Ta₆RhPt₅ (Immm), neutral tantalum vacancy defect (VTa) (next to 7 Pt, 1 Rh and 4 Ta), 36-atom supercell, referenced to the pure elements; r²SCAN+SOC (remark: doubtful: it includes the strain energy of another functional's geometry); defect formation energy 2.42 eV
CoAlCl6, neutral Cl vacancy in a sheet, 32-atom cell; r2SCAN meta-GGA (remark: doubtful: the run may have ended in a false, metastable or unconverged electronic or spin state); geometric thickness (center to center of the outermost atoms) 2.944 Å; average outward displacement of the defect's nearest neighbors 0.292 Å; greatest distance moved by any host atom 0.360 Å
ZrV₂ (101̄0) surface (P6₃/mmc), 8.9 Å thick film; HSE12s; DOS near E_F (about ±0.2 eV) 1.091 states/eV per atom
AgMnO₄ (silver permanganate) (P2₁/c), (010) facet, 4.2 Å thick film; HSE12s (remark: doubtful: it includes the strain energy of another functional's geometry); surface energy 0.06 J/m^2
Zr₄NbC₄ (I4/m); r2SCAN meta-GGA; formation energy per atom -0.91 eV per atom
Ti₂IrSi₂ (P4/mbm); N12; atomic volume 14.3 Å3/atom
Ba₂LiAgCu₂As₄ (P4̄m2); HSE06 hybrid DFT; DOS near E_F (about ±0.4 eV) 0.286 states/eV per atom; enthalpy of mixing ΔH_mix from the P4/nmm end members BaAgCuAs₂ and BaLiCuAs₂ -12.84 meV per atom
Ti₂Ga (I4/mmm), neutral gallium vacancy defect (VGa), cell size N_atoms = 27; r2SCAN meta-GGA; DOS near E_F (about ±0.4 eV) 0.640 states/eV per atom
Be₂SSe (P4̄m2), substitutional arsenic on the sulfur site (AsS), 12.5% As doping; r2SCAN meta-GGA; calculated largest energy gap near the Fermi level 2.377 eV; calculated gap between the highest occupied and lowest unoccupied levels 0.000 eV
Al₄SeS₅ (Cm); LMBJ; harmonic average of the effective mass of holes over crystal directions 0.951 m_0
Hf2ZrIrAu2Al3 (Amm2), neutral Au vacancy, 36-atom cell; r2SCAN meta-GGA; average outward displacement of the defect's nearest neighbors 0.002 Å; greatest distance moved by any host atom 0.064 Å
RuTlF₆ (112̄0) surface (R3̄m), 3.9 Å thick film; HSE06 hybrid DFT; maximum spin magnetic moment on a single atom 1.896 μB
Pd2Ni6N (Fm-3m), (111) surface, 4.2 Å film; r²SCAN+rVV10; surface energy 2.24 J/m^2
TiRu₂Si (110) surface (Fm3̄m), 10.5 Å thick film; HISS; calculated energy band gap 0.00 eV [experiment: bulk TiRu2Si (Fm-3m): band gap 0.24 eV (polycrystal)]
La₂PdAgGe₂ (112̄0) surface (P6̄m2), 4.4 Å thick film; HISS (remark: doubtful: it includes the strain energy of another functional's geometry); surface energy 1.15 J/m^2
PaP2 (P4/nmm), neutral Pa vacancy, 24-atom cell; HSE12s; DOS near E_F (about ±0.4 eV) 0.319 states/eV per atom